Compound & Symmetry & Case & Method & Remark & Result & expt. \\
\hline
SC16 gallium monoarsenide & - & ε_[001] = +3%, uniaxial & PBEsol & without LO-TO splitting & highest zone-center phonon frequency 243 cm-1 & unstrained GaAs (F-43m): highest zone-centre phonon 269 cm⁻¹ (far-infrared ellipsometry) \\
TiNiIrSn & I-4m2 & - & HSE06 & doubtful: differences from other cells or methods may come from unequal k-meshes, smearings or other settings & lowest optical phonon at the zone centre (negative if imaginary) 126.7 cm⁻¹ & - \\
Zr3In & P63/mmc & - & LDA & - & volume 21.1 Å³/atom & Zr3In (Pm-3m): volume 22.18 Å³/atom (diffraction) \\
TaNbInC & P-6m2 & - & r2SCAN & - & calculated band gap 0.00 eV & - \\
In7Sn2 & P-31m & - & HSE12s & - & volume 26.8 Å³/atom & - \\
CsPbSb & P3m1 & - & HSE06 & - & lattice constant a 4.666 Å; lattice constant c 6.917 Å; density 5.881 g/cm³; mean distance to the nearest neighbour 3.265 Å; mean distance from Pb to its 3 nearest neighbours 3.025 Å & - \\
TiV2C & Cmcm & - & HSE06 & - & bulk modulus 240 GPa & - \\
Sc2InGaO6 & P-3m1 & P = 3 GPa & GW (G₀W₀@PBEsol) & - & calculated smallest direct gap 3.694 eV & - \\
ZrIr2As2 & I4/mmm & lattice parameters set to ZrCo2As2 values & HSE06 & - & density of states within about 0.2 eV of the Fermi level 0.480 states/eV per atom & - \\
MgAu2S4 & I41/a & - & optPBE-vdW & - & mean electron effective mass 1.14 m_e & - \\
NaBiHf2O6 & R3 & +2% uniaxial strain along [11-20] & r2SCAN+D3(BJ)-ATM & - & calculated smallest direct gap 3.761 eV & - \\
HgPbS2 & P-4m2 & P = 0.5 GPa & AM05 & - & calculated smallest direct gap 1.010 eV & - \\